rSCAN run on TaScO4 (space group Cmmm, orthorhombic), W at the Ta position (W_{Ta}), doped at 1 in 4, biaxially strained by -3% in the (100) plane (tetragonal {110}) (remark: doubtful: it includes the strain energy of another functional's geometry) finished: substitutional energy = 3.40 eV
PET-MAD-S 1.6 (machine-learned potential) run on TiAl2 (space group I41/amd) finished: volume = 15.7 A^3/atom; vs experiment: TiAl2 (Cmmm): volume = 16.09 Å³/atom (diffraction)
DFT (LDA) run on TlScSe2 (space group R-3m, rhombohedral), (11-20) facet, 7.8 Å slab (remark: doubtful: it includes the strain energy of another functional's geometry) finished: surface energy γ = 0.64 J/m²
MACE-MPA-0 (machine-learned potential) run on PbSnGe2Se4 (space group P4/mmm, tetragonal) finished: Voigt–Reuss–Hill shear modulus = 24.49 GPa, VRH Young's modulus = 63.36 GPa, Γ-point frequency of the computational cell's topmost phonon branch = 131.6 cm-1, ν_H = 0.294, longitudinal sound velocity v_l (polycrystalline) = 3.653 km s⁻¹, shear sound speed (polycrystalline) = 1.974 km s⁻¹
SevenNet-0 (machine-learned potential) run on LaCN2Cl (space group P21/m, monoclinic) finished: volume = 16.3 A^3/atom; vs experiment: volume = 15.92 Å³/atom (diffraction)
DFT-PBEsol run on sillimanite (Al2SiO5) (space group Pnma, orthorhombic), neutral Si on the Al site (Si_{Al}) (6-fold site), 32-atom supercell, referenced to the pure elements finished: E_form = 4.68 eV
PW91 run on ordered Sn0.0625Ge0.8125Si0.125 (space group P3m1, trigonal), Bi at the Ge position (Bi_{Ge}) (site 8 of 13), on 1 of 39 sublattice sites finished: computed HOMO-LUMO energy gap ΔE_HL = 0.000 eV
PET-OMat-S (machine-learned potential) run on SnSi2Ge3 (space group I-4m2), (100) surface, 6.1 Å film, hydrogen-capped finished: surface energy referenced to the bulk and molecular H2 = 0.183 J/m²
PBE+D3(BJ) run on ordered InSe0.5S0.5 (space group R3m, rhombohedral) finished: electron band mass = 0.11 m0
r²SCAN+SOC run on Nb4CN2 (space group I-4m2, tetragonal), (1 0 0) facet, 6.6 Å slab finished: density of electronic states g(E) within roughly 0.2 eV on either side of the Fermi level = 0.484 states/eV per atom
DFT-PBE run on ordered Hf0.25Zr0.75O2 (space group Pmm2, orthorhombic), Y at the Zr position (Y_{Zr}) (site 2 of 2), on 1 of 12 sublattice sites finished: substitutional energy = 2.18 eV
vdW-DF-cx run on Si, (1 1 0) facet, 5.8 Å thick hydrogen-passivated film finished: computed E_g^dir = 1.515 eV; vs experiment: bulk Si (Fd-3m): smallest direct gap = 3.48 eV
LAK run on Sn2ZrBa3O9 (space group P-3m1, trigonal) (remark: doubtful: it includes the strain energy of another functional's geometry) finished: formation energy referenced to the Pm-3m phases of BaSnO3 and BaZrO3 = -17.67 meV/atom
DFT-PBEsol run on Ta3NbN4 (space group Pmm2) finished: density of electronic states g(E) within roughly 0.4 eV on either side of the Fermi level = 0.073 states/eV per atom
MACE-MPA-0+D3(BJ) (machine-learned potential) run on BiAsSeTe2 (space group R3m, rhombohedral), nanosheet, layer count 1 finished: ΔE_f = -0.09 eV per atom
DFT-PBE run on InNbScC (space group P63mc, hexagonal) finished: density of electronic states g(E) within roughly 0.4 eV on either side of the Fermi level = 0.388 states/eV per atom
DFT-PBEsol run on GaAlP2 (space group P-4m2), neutral Al vacancy, 32-atom cell (remark: doubtful: the moment doesn't fit the electron count, so bands are partly filled on this k-mesh) finished: M_tot per cell = 1.889 μB, highest spin magnetic moment among all atomic sites = 0.160 μB
DFT-PBEsol run on gamma-MoC, (11-20) facet, 4.3 Å slab finished: surface energy γ = 3.78 J/m²
DFT-r2SCAN run on PbCdTe2 (space group R3m), Au substituting for Cd, 1 in 7 (remark: doubtful: it includes the strain energy of another functional's geometry) finished: substitutional energy = 1.17 eV
DFT-PBEsol run on ordered Hg0.5Mg0.5Te (space group R3m, rhombohedral), (11-20) facet, 6.9 Å slab finished: E_vac − E_CBM = 3.96 eV
DFT-r2SCAN run on ordered InAs0.4Sb0.6 (space group R3m, rhombohedral), (11-20) facet, 4.5 Å slab finished: mean nearest-neighbour (NN) spacing = 2.695 Å, slab thickness d between the centres of the outermost atoms = 3.096 Å, min. internuclear distance = 2.592 Å
DFT-PBEsol run on Si3CGe2 (space group I-4m2), (100) surface, 3.6 Å film finished: surface energy γ = 0.90 J/m²
DFT-PBE run on Mo3NaSe3 (space group P63/m, hexagonal), (0001) facet, 11.2 Å slab (remark: doubtful: it includes the strain energy of another functional's geometry) finished: surface energy γ = 0.92 J/m²
DFT-PBEsol run on InGa5Sc2N8 (space group P-42m), Zn substituting for Sc (site 1 of 2), 1 in 4 finished: computed widest gap in the density of states around E_F = 1.594 eV, computed HOMO-LUMO energy gap ΔE_HL = 0.000 eV
AM05 run on YRu2P2 (space group I4/mmm), (100) surface, 4.0 Å film finished: density of electronic states g(E) within roughly 0.2 eV on either side of the Fermi level = 0.773 states/eV per atom
PBE+rVV10L run on monoclinic HfO2, neutral H in an interstitial position (H_{i}), 24-atom supercell, Hf-rich conditions (remark: doubtful: it includes the strain energy of another functional's geometry) finished: E_form = 2.57 eV
DFT-PBEsol run on CrF3 (space group R-3c) finished: volume = 11.5 A^3/atom
HSEsol run on trigonal Te (space group P3121, trigonal) finished: computed energy band gap = 0.50 eV; vs experiment: band gap = 0.33 eV (298 K)
PBE+D3(BJ) run on ordered In0.25Ga0.75Se0.75S0.25 (space group P3m1, trigonal), Sn at the In position (Sn_{In}), on 1 of 4 sublattice sites finished: lattice parameter a = 3.796 Å, c-axis length = 15.96 Å, mean dopant-site bond length (CN = 4) = 2.692 Å, relative change in volume per atom = 0.507 %
DFT-HSE06 run on WMoS2Te2 (space group P-6m2), neutral Mo-on-W antisite, 24-atom cell finished: computed HOMO-LUMO energy gap ΔE_HL = 0.074 eV
DFT-PBE run on NiFeB2 (space group Pmn21, orthorhombic), (1 0 0) facet, 4.6 Å slab (remark: doubtful) finished: WF = 5.06 eV
AM05 run on NiTiSi2 (space group Pmmm, orthorhombic), Zn at the Ni position (Zn_{Ni}), on 1 of 8 sublattice sites (remark: doubtful: it includes the strain energy of another functional's geometry) finished: substitutional energy = 0.73 eV